When Cr3Si-type NiV3 is calculated with LDA, the density of states within about 0.4 eV of the Fermi level is 1.331 states/eV per atom.
When ordered W0.5Mo0.5Si1.75Ge0.25 [No. 107] (at 1.5 GPa) is calculated with PBEsol, the density of states within about 0.4 eV of the Fermi level is 0.137 states/eV per atom.
When TiAsSe [No. 12] is calculated with r2SCAN, the density of states within about 0.4 eV of the Fermi level is 0.213 states/eV per atom and the highest zone-centre vibration of the computed cell is 308.8 cm⁻¹.
We ran N12 on Sn5Ge4Si3 [No. 8] and found that its density of states within about 0.4 eV of the Fermi level is 0.176 states/eV per atom.
When ordered Cd0.75Hg0.25SbAs0.5P0.5 [No. 8] is calculated with rSCAN, the density of states within about 0.4 eV of the Fermi level is 0.371 states/eV per atom.
We ran HSE06 on Fe5Ge [No. 12] and found that its density of states within about 0.4 eV of the Fermi level is 0.248 states/eV per atom, its spin polarisation near the Fermi level is -6.90 % and its largest spin moment on one atom is 3.069 μB.
When ordered Ba0.5Sr0.5F [No. 12] is calculated with rev-vdW-DF2, the density of states within about 0.4 eV of the Fermi level is 0.377 states/eV per atom.
We ran PBEsol on φ-AgIn2 [I4/mcm] and found that its density of states within about 0.4 eV of the Fermi level is 0.389 states/eV per atom.
When Al3In3As3N2Sb [No. 8] is calculated with HSE06, the density of states within about 0.4 eV of the Fermi level is 0.038 states/eV per atom.
We ran r2SCAN on AlY2N [No. 12] and found that its density of states within about 0.4 eV of the Fermi level is 0.462 states/eV per atom and its highest zone-centre vibration of the computed cell is 403.9 cm⁻¹.
We ran HSE06 on Fe5Si [No. 12] and found that its density of states within about 0.4 eV of the Fermi level is 0.250 states/eV per atom, its spin polarisation near the Fermi level is -6.50 % and its largest spin moment on one atom is 3.078 μB.
When GaRu2Sc3 [No. 123] is calculated with r2SCAN, the density of states within about 0.4 eV of the Fermi level is 0.444 states/eV per atom.
When VB2 [No. 194] is calculated with HSE06, the density of states within about 0.4 eV of the Fermi level is 0.155 states/eV per atom.
We ran HSE06 on CdGe2 [No. 166] and found that its density of states within about 0.4 eV of the Fermi level is 0.258 states/eV per atom.
We ran HSE06 on AuAg2Ta3 [No. 12] and found that its density of states within about 0.4 eV of the Fermi level is 0.622 states/eV per atom, its shear modulus (Hill average) is 63.17 GPa, its Young's modulus (Hill average) is 169.8 GPa, its highest zone-centre vibration of the computed cell is 174.9 cm⁻¹, its energy of mixing from TaAu and TaAg in the P4/mmm structure is -11.27 meV/atom and its Poisson's ratio (Hill average) is 0.344.
We ran PBEsol on Ga3AlN2AsSb [No. 25] and found that its density of states within about 0.4 eV of the Fermi level is 0.219 states/eV per atom and its highest zone-centre vibration of the computed cell is 482.0 cm⁻¹.
We ran LDA on Ba3Rh6Zn2Cd [C2/m] and found that its density of states within about 0.4 eV of the Fermi level is 0.817 states/eV per atom.
We ran PBEsol on PdIr2Cr3Zr6 [No. 65] and found that its density of states within about 0.4 eV of the Fermi level is 0.808 states/eV per atom, its spin polarisation near the Fermi level is -30.27 %, its shear modulus (Hill average) is 62.62 GPa, its Young's modulus (Hill average) is 167.0 GPa, its largest spin moment on one atom is 0.991 μB and its Poisson's ratio (Hill average) is 0.334.
We ran r2SCAN on hcp Sc [No. 194] and found that its density of states within about 0.4 eV of the Fermi level is 1.686 states/eV per atom, its shear modulus (Hill average) is 27.84 GPa, its Young's modulus (Hill average) is 71.48 GPa, its elastic constant C11 is 98.96 GPa, its elastic constant C12 is 44.06 GPa and its elastic constant C13 is 28.67 GPa. In the lab, it shows a shear modulus of 29.4 GPa (298 K), a Young's modulus of 74.4 GPa (hexagonal), a C11 of 99.3 GPa (single crystal), a C12 of 45.7 GPa (hcp, single crystal, 298 K) and a C13 of 29.5 GPa (single crystal, 300 K).
When alpha-Ta2C [P-3m1] is calculated with MS-PBEl, the density of states within about 0.4 eV of the Fermi level is 0.263 states/eV per atom.
We ran r2SCAN on Mg3Ta2NbPt6 [Cmmm] and found that its density of states within about 0.4 eV of the Fermi level is 0.380 states/eV per atom, its highest zone-centre vibration of the computed cell is 323.3 cm⁻¹ and its energy of mixing from MgTaPt2 and MgNbPt2 in the P4/mmm structure is -1.639 meV/atom.
When ordered Ga1.5Al0.5Se0.5TeS1.5 [No. 8] is calculated with BEEF-vdW, the density of states within about 0.4 eV of the Fermi level is 0.076 states/eV per atom.
We ran PBEsol on ordered Hf0.25Zr0.75WN [No. 107] and found that its density of states within about 0.4 eV of the Fermi level is 0.433 states/eV per atom, its shear modulus (Hill average) is 157.3 GPa, its Young's modulus (Hill average) is 397.5 GPa, its elastic constant C11 is 535.3 GPa, its elastic constant C12 is 112.7 GPa and its elastic constant C13 is 175.1 GPa.
We ran LDA on TaNb5S6 [P-31m] and found that its density of states within about 0.4 eV of the Fermi level is 0.590 states/eV per atom.